Calculated properties

barium palladium oxide Ba<sub>4</sub>PdO<sub>6</sub> [R-3c] by r2SCAN → bulk modulus 84 GPa
LaAg [Pnma] by r2SCAN → bulk modulus 53 GPa; vs observed: LaAg (Pm-3m): bulk modulus 48.9 GPa (270 K, from measured elastic constants)
potassium zinc arsenide KZnAs [P6<sub>3</sub>/mmc] by r2SCAN+rVV10 → bulk modulus 38 GPa
BaSrLaBiO<sub>6</sub> [P-1] by r2SCAN+rVV10 → bulk modulus 120 GPa
YMgRhIn<sub>3</sub> intermetallic [Pmma] by r2SCAN → bulk modulus 81 GPa
LuAl3C3 [P63/mmc] by r2SCAN → bulk modulus 173 GPa
Pd2Bi3Se [P-3m1] by r2SCAN+rVV10 → bulk modulus 57 GPa
Sn2Se5 [P1] by r2SCAN+rVV10 → bulk modulus 29 GPa
AlPO<sub>4</sub> [I-4] by r2SCAN → bulk modulus 21 GPa; vs observed: AlPO4 (berlinite, P3121): bulk modulus 29.3 GPa (298 K, adiabatic, constant electric field)
Hf<sub>2</sub>RuOs intermetallic [Fm-3m] by r2SCAN+rVV10 → bulk modulus 228 GPa
BiP5 [P21/m] by r2SCAN+rVV10 → bulk modulus 52 GPa
K<sub>3</sub>YSi<sub>2</sub>O<sub>7</sub> [P6<sub>3</sub>/mcm] by r2SCAN → bulk modulus 95 GPa
barium nickel oxide Ba<sub>3</sub>NiO<sub>4</sub> [R-3c] by r2SCAN+rVV10 → bulk modulus 83 GPa
CuCdAlTe3 [I-42d] by r2SCAN+rVV10 → bulk modulus 53 GPa
Ca<sub>2</sub>Zn<sub>3</sub>Ga intermetallic [Cm] by r2SCAN → bulk modulus 52 GPa
Rh<sub>5</sub>InAl<sub>4</sub> intermetallic [P4/mmm] by r2SCAN → bulk modulus 201 GPa
Sm<sub>3</sub>SbO<sub>3</sub> [C2/m] by r2SCAN → bulk modulus 101 GPa
LaMg6Sn2 [C2/m] by r2SCAN → bulk modulus 47 GPa
LiGaSe2 [I-42d] by r2SCAN+rVV10 → bulk modulus 42 GPa
nickel zinc antimonide Ni<sub>6</sub>ZnSb [P-6m2] by r2SCAN → bulk modulus 188 GPa
BaAl<sub>4</sub> intermetallic [I4/mmm] by PBEsol → bulk modulus 55 GPa
TiNb7 [I4/mmm] by PBEsol → bulk modulus 172 GPa
LaGeS3 [P21/c] by r2SCAN → bulk modulus 48 GPa
Hf<sub>4</sub>GeC<sub>2</sub> [Cmcm] by r2SCAN+rVV10 → bulk modulus 186 GPa